First-principles data

| crystal | symmetry | experiment | method | remark | result |
|---|---|---|---|---|---|
| barium metaniobate | Pmma | BaNb2O6 (phase not stated): density = 5.44 g/cm³; BaNb2O6 (C2221): band gap = 3.77 eV (powder, diffuse reflectance) | r2SCANh | - | calculated minimum direct band gap 3.77 eV; calculated Eg^SOC 3.15 eV; crystallographic density Dx 5.52 g cm⁻³; energy above the convex hull of competing phases 36 meV/atom |
| TiPt2 | Immm | - | DFT-r2SCAN | - | formation energy per atom -0.94 eV/atom |
| BeFe2Si (102) | I4/mmm | - | DFT-r2SCAN | - | E_vac − EF 4.55 eV |
| Ag2GeS3 | Cmc21 | - | DD-RSH-CAM with spin-orbit coupling | - | calculated DD-RSH-CAM Eg(min. direct) − Eg(fundamental) 0.17 eV |
| zircon-type terbium arsenate (100) | - | - | r2SCAN+rVV10 | 4f levels left out | electron affinity χ from a semilocal functional 3.39 eV; semilocal ionization energy 8.23 eV |
| Zn2GeSiN4 | P21 | - | DFT-r2SCAN | - | formation energy per atom -0.65 eV/atom |
| BaZnC2N4 | Pbca | - | DFT-r2SCAN | - | energy of the self-trapped hole level above the valence band maximum 1.14 eV; self-trapping energy EST of a hole 0.437 eV |
| zirconium dodecaboride (110) | Fm-3m | - | DFT-r2SCAN | perhaps lowered by a distortion | γ_surf 2.60 J/m^2 |
| platinum ditelluride | P-3m1 | - | r2SCAN+rVV10 | - | magnetization M 0.00 μB/atom |
| OsHo6O12 | R-3 | - | r2SCAN+rVV10 | - | average electron effective mass 5.17 mₑ |
| Co4Fe3 | I4/mmm | - | DFT-r2SCAN | - | shear modulus μ 123 GPa; Young modulus 306 GPa |
| MnCuNaSe2 | P3m1 | - | r2SCAN+rVV10 | - | crystallographic density Dx 4.90 g cm⁻³; energy above the convex hull of competing phases 13 meV/atom; cohesion energy 3.66 eV/atom |
| Ir2ThY | Fm-3m | - | DFT-r2SCAN | - | mean atomic volume 21.5 Å³/atom |
| Cd3Mg12CaTe16 (321) | I-43m | - | DFT-r2SCAN | - | γ_surf 0.51 J/m^2 |
| Ni6Fe5Ge (001) | P4/mmm | - | DFT-r2SCAN | - | γ_surf 1.92 J/m^2 |
| InSmS3 | Pnma | - | DFT-HSE06 | 4f levels left out | calculated E_gap 1.67 eV |
| Ta2S | Pbcm | - | r2SCAN, for its lowest face | - | E_surf 0.70 J/m^2; work function 4.53 eV |
| Al5Cu2Hf | I4/mmm | - | DFT-r2SCAN | - | γ (most stable face and termination) 1.13 J/m^2; electron work function for the energetically most favorable surface orientation and termination 4.40 eV |
| Al8AuLi7Rb16H48 | C2/m | - | r2SCANh | - | mean atomic volume 14.7 Å³/atom |
| HgAg2GeTe2S2 | C2 | - | r2SCAN+rVV10 | - | shear modulus μ 14 GPa; Young modulus 37 GPa |
| VSbO4 | I41md | - | DFT-r2SCAN | - | maximum magnetic moment on an individual atom 1.51 μ_B; spontaneous magnetization 0.35 T; lowest energy among non-FM spin configurations, referenced to FM 2 meV per magnetic atom |
| barium orthogermanate | Pna21 | - | DFT-HSE06 | - | calculated E_gap 5.83 eV |
| Y3Si5 | Fdd2 | - | DFT-r2SCAN | - | elongation of the equilibrium crystal shape 1.01; flatness of the minimum-surface-energy crystal shape 1.13; fraction of the Wulff shape covered by the predominant {hkl} family 30 %; average surface energy of the equilibrium crystal shape 1.07 J/m^2; formation energy of a 5 nm nanoparticle -0.548 eV/atom; Wadell sphericity of the Wulff polyhedron 0.95 |
| Al2CS | I-42d | - | r2SCAN+rVV10 | - | formation energy per atom -0.72 eV/atom |